Calculated properties

Task: estimate the r2SCAN meta-GGA result for tetragonal Sc₅PtAu₄ in P4/mmm, No. 123.
Answer: lattice constant a 3.386 Å, lattice constant c 16.60 Å, density 10.53 g/cm³, mean distance to the nearest neighbour 2.901 Å and shortest distance between two atoms 2.861 Å

Q: What does r2SCAN+D3(BJ) give for monoclinic ordered Hf₀.₂₅Zr₀.₇₅S₀.₇₅Se₁.₂₅ in Cm, No. 8?
A: The lattice constant a is 25.18 Å, the lattice constant b is 3.731 Å and the lattice constant c is 6.457 Å.

Q: What does r2SCAN meta-GGA give for Hf2Mo4CN5 in C2?
A: The lattice constant a is 8.798 Å, the lattice constant b is 5.088 Å and the lattice constant c is 6.441 Å.

Task: estimate the r2SCAN meta-GGA result for CsRbMgSn in Amm2.
Answer: lattice constant a 6.795 Å, lattice constant b 11.86 Å and lattice constant c 9.111 Å

Task: estimate the r2SCAN meta-GGA result for tetragonal Zr₄CuGa in I422, No. 97.
Answer: lattice constant a 6.881 Å, lattice constant c 4.976 Å, density 7.022 g/cm³, mean distance to the nearest neighbour 2.754 Å and mean distance from Ga to its 2 nearest neighbours 2.488 Å

In the lab, U2TlSe6 (Immm) shows a = 4.039, b = 5.552, c = 21.646 Å (100 K, diffraction, on the paper's own axes).
Task: estimate the GGA-PBEsol result for orthorhombic U₂TlSe₆ in Immm, No. 71.
Answer: lattice constant a 3.904 Å, lattice constant b 5.485 Å, lattice constant c 21.42 Å, density 8.357 g/cm³, mean distance to the nearest neighbour 2.834 Å and shortest distance between two atoms 2.715 Å

Q: What does r2SCAN meta-GGA give for a S dopant on a N site (next to 2 Fe) in monoclinic Ca₂FeN₂ in C2/m, No. 12 (1 of 12 replaced) (remark: not the ground state; doubtful: the cells may be in different spin or electronic states, so their differences needn't come from the stated change)?
A: The lattice constant a is 10.95 Å, the lattice constant b is 4.988 Å, the lattice constant c is 7.004 Å, the mean distance from the doped site to its 2 nearest neighbours is 2.249 Å and the change in volume per atom is 6.803 %.

Task: estimate the r2SCAN meta-GGA result for hexagonal La₃IrNi₂Zn₃ in P6̄2m, No. 189.
Answer: lattice constant a 7.237 Å, lattice constant c 4.016 Å, density 8.409 g/cm³, mean distance to the nearest neighbour 2.784 Å and shortest distance between two atoms 2.620 Å